- SnSi$_2$N$_4$ [Cc], neutral tin vacancy, 28-atom supercell: GW (G0W0 from r²SCAN) computed gap between filled and empty levels 1.316 eV
- CuI$_3$ [P$\bar{1}$], neutral iodine vacancy (site 1 of 3), 32-atom supercell: r²SCAN mean outward shift of the defect site's first shell of neighbours 0.430 Å, largest shift of a host atom 0.569 Å
- (100)-oriented CrGeO$_4$ surface [I4$_1$md], 9.3-Å-thick slab: HSE ionization energy 7.4 eV
- Ca2ScPd3, (101) film, about 10 Å thick (on the ordered crystal's own axes), with La for the outermost Ca: MVS work function 2.9 eV
- RuCoNiAl [I-4m2], (100) surface, 5.4 Å film: GGA-PBEsol net magnetic moment 0.6 μB/atom
- chalcopyrite CdSiAs$_2$: HSE computed widest gap near the Fermi level 1.461 eV, computed gap between filled and empty levels 1.461 eV; vs lab value: band gap 1.6 eV
- (100)-oriented SnZr$_2$ surface [Pnma], 11.8-Å-thick slab: r²SCAN+SOC density of states within about 0.2 eV of the Fermi level 1.023 states/eV per atom
- In2Al3PSb4 [Imm2], Sn substituting for Sb (site 2 of 4), 1 in 20: DD-RSH-CAM (remark: doubtful) net spin moment of the cell 1 μB
- ordered IrSbSe$_{0.5}$S$_{0.5}$ [P2$_1$]: HSE volume 19 Å³/atom
- Sb3Se4 [R-3m]: DFT-LDA lowest optical phonon at the zone centre (negative if imaginary) 47.64 cm⁻¹
- (11$\bar{2}$0)-oriented Cu$_7$Ag$_2$ surface [P$\bar{3}$1m], 6.8-Å-thick slab: EAM (force field) surface energy 1.4 J/m2
- (10$\bar{1}$0)-oriented Bi$_2$In$_6$Ni surface [P$\bar{6}$2m], 6.9-Å-thick slab: HSE computed band gap 0.0 eV
- Bi$_4$Ba$_{10}$O$_3$ [I4/mmm], lead on the bismuth site (9-fold site), 1/8 substitution: r²SCAN+SOC (remark: doubtful: it includes the strain energy of another functional's geometry) substitution energy 0.5 eV
- Sn$_3$Au$_3$Ca [P2$_1$/m]: GGA-PBEsol computed band gap 0.0 eV
- (110)-oriented C54 TiSi$_2$ surface, 8.2-Å-thick slab: HSE (remark: doubtful: it includes the strain energy of another functional's geometry) surface energy 2.4 J/m2
- SnZrSSe$_3$ [Pm], two-dimensional (2D) nanosheet, 1 layer thick: SevenNet-0+D3(BJ) (machine-learned potential) cleavage energy 0.3 J/m2